Calculated properties

HSE06 run on tetragonal Ag1 Hf1 Pd1 Si2 [I-4m2, No. 119] finished: volume per atom = 16.1 Å^3/atom
PET-OMAD-S+D3(BJ) (machine-learned potential) run on 2H-WSe2 (remark: without LO-TO splitting) finished: highest-frequency Γ mode without LO–TO splitting = 313 cm⁻¹ [experiment: highest zone-centre phonon 310 cm⁻¹ (resonant Raman scattering)]